DFT results

crystal, space group, case, theory, remark, result, expt.
MgHgZnTe₃, "Imm2, #44", -, hybrid DFT (HSE06), -, calculated E_g 1.50 eV, -
Bi₂GaO₄F, "C2/m, #12", -, DFT (r2SCAN), -, hole effective mass m_h* harmonically averaged over directions 1.064 m_e, -
hafnium diselenide (HfSe₂), "R3̄m, #166", +1.5% biaxial strain in the (0001) plane, SCAN+rVV10, -, calculated E_g 0.82 eV, "unstrained HfSe2 (1T octahedral layered, P-3m1): band gap 1.13 eV"
FrAu₂CuSe₂, "C2/m, #12", -1% uniaxial strain along [010], DFT (PBEsol), without LO-TO splitting, highest Γ-point phonon frequency 305 cm^-1, -
Mg2Zn2CdS2Te3, Cm, -, DFT (PBEsol), doubtful, ε_s 9.9, -
BaPbBiTaO₆, "Cm, #8", -, SevenNet-0 (machine-learned potential), -, enthalpy of formation -2.19 eV/atom, -
Rb2TeCl2Br4, I4/m, -, hybrid DFT (HSE06), -, calculated minimum vertical band gap 3.113 eV, -
ZrPtAl, P63/mmc, -, DFT (PBEsol), -, wavenumber of the lowest-lying optical phonon at the Brillouin zone centre (negative if imaginary) 57.99 cm^-1, -
Ta₂Co₃Cu, "R3̄m, #166", +2.25% shear strain between [0001] and [1-100], CHGNet 0.3.0 (machine-learned potential), -, E_strained − E_unstrained 0.837 meV/atom; shear stress component 0.931 GPa, -
InGa₃As₃N, "Pm, #6", -, DFT (PBEsol), -, enthalpy of formation -0.21 eV/atom, -
BeCdSeTe, "Pmm2, #25", -, MACE-MPA-0 (machine-learned potential), -, average volume per atom 25.9 Å^3/atom, -
Rb2TeO3, P321, -0.75% biaxial strain in the (0001) plane, DFT (r2SCAN), -, E_strained − E_unstrained 0.482 meV/atom; mean biaxial stress (tension positive) -0.446 GPa, -
RhPd, R-3m, -, PBEsol+DMFT, -, max. long-lived d moment (PM state) 0.216 μB; maximum equal-time d-shell moment 1.319 μB; quasiparticle mass enhancement 1/Z 1.273, -
Mg₃ZnSn₂O₈, "R3̄m, #166", -, rigid-ion Morse (force field), -, modulus of rigidity (Hill average) 49.22 GPa; modulus of elasticity (Hill average) 133.2 GPa; second-order elastic constant C11 249.6 GPa; second-order elastic constant C12 113.6 GPa; second-order elastic constant C13 87.97 GPa; second-order elastic constant C33 276.2 GPa, -
TaPt₅, "Cmmm, #65", at 4 GPa, r2SCAN+SOC, -, calculated E_g 0.00 eV, -
CaMgSe2, P4/mmm, -, DFT (PBEsol), -, incompressibility 57 GPa, -